## InHfZr4N4 (Cm, #8)
r2SCAN results
volume per atom: 14.7 Å3/atom

## In5P4As (I-4)
PBEsol results
volume per atom: 25.8 Å3/atom

## Pd4CuSn (C2/m, #12)
PBEsol results
volume per atom: 14.9 Å3/atom

## Be8Se7O (P3m1)
r2SCAN results
volume per atom: 15.7 Å3/atom

## Y2ZnIn (P4/mmm)
PET-MAD-S 1.6 (machine-learned potential) results
volume per atom: 24.6 Å3/atom

## Cs3SnBi3 (P1)
r2SCAN results
volume per atom: 48.4 Å3/atom

## Na2BeGeSe4 (I-4, #82)
MACE-MPA-0+D3(BJ) (machine-learned potential) results
volume per atom: 23.1 Å3/atom

## Mn2CoPd3Ni9 (Cm)
PET-OMat-S (machine-learned potential) results
volume per atom: 12.2 Å3/atom

## Sr3Li2AuSn3 (R32, #155)
PBEsol results
volume per atom: 26.6 Å3/atom

## LiNaPb2Br5Cl (P1)
HSE06 results
volume per atom: 31.3 Å3/atom

## Rh2Pd3 (R-3m)
PET-OMat-S (machine-learned potential) results
volume per atom: 14.8 Å3/atom

## NaLi5O6 (R32, #155)
optB88-vdW results
volume per atom: 9.3 Å3/atom

## Dy2IrRu3Si4 (C222, #21)
PET-OMat-S (machine-learned potential) results
volume per atom: 16.7 Å3/atom

## LiLaO2 (P4/nmm, #129)
PBEsol results
volume per atom: 14.2 Å3/atom

## Cu2NiAg3Al2 (Pm, #6)
r2SCAN results
volume per atom: 14.2 Å3/atom

## CoPt3Ni3 (Cm, #8)
SevenNet-0 (machine-learned potential) results
volume per atom: 13.2 Å3/atom

## BaGeN2 (I-42d)
PBEsol results
volume per atom: 15.5 Å3/atom

## CuAl6 (I4/mmm, #139)
SevenNet-l3i5 (machine-learned potential) results
volume per atom: 15.6 Å3/atom

## Ca2IrRhZn4 (Amm2, #38)
HSE06 results
volume per atom: 19.5 Å3/atom

## TiTaNbMo6 (P312, #149)
SevenNet-0 (machine-learned potential) results
volume per atom: 16.5 Å3/atom

## AlIn2N2P (Imm2, #44)
BEEF-vdW results
volume per atom: 17.3 Å3/atom

## Ca6NiSb2 (P-62m, #189)
r2SCAN results
volume per atom: 29.6 Å3/atom

## Ni3Sn2Sb (Cmcm)
r2SCAN results
volume per atom: 17.0 Å3/atom

## BaSrIrBiO6 (P1, #1)
r2SCAN results
volume per atom: 14.8 Å3/atom

## Ni2CuAg5Al2 (Pm, #6)
WC results
volume per atom: 15.0 Å3/atom

## InGa2Te3 (C2/m)
r2SCAN+D3(BJ) results
volume per atom: 32.2 Å3/atom

## Hf3NbC2Si2 (P3m1, #156)
PET-OMat-S (machine-learned potential) results
volume per atom: 15.2 Å3/atom

## Be2GeSiP4 (I-4, #82)
SCAN0 results
volume per atom: 16.8 Å3/atom

## RbCaH3 (Pm-3m)
PBEsol results
volume per atom: 17.9 Å3/atom
experiment: volume = 18.80 Å³/atom (diffraction)

## Zr3TiAu4In8 (I4/mmm, #139)
PBEsol results
volume per atom: 19.7 Å3/atom

## SrYAgSSe2 (Cmcm)
r2SCAN results
volume per atom: 24.6 Å3/atom

## YTaN2O (Pmc21, #26)
MACE-MPA-0 (machine-learned potential) results
volume per atom: 13.2 Å3/atom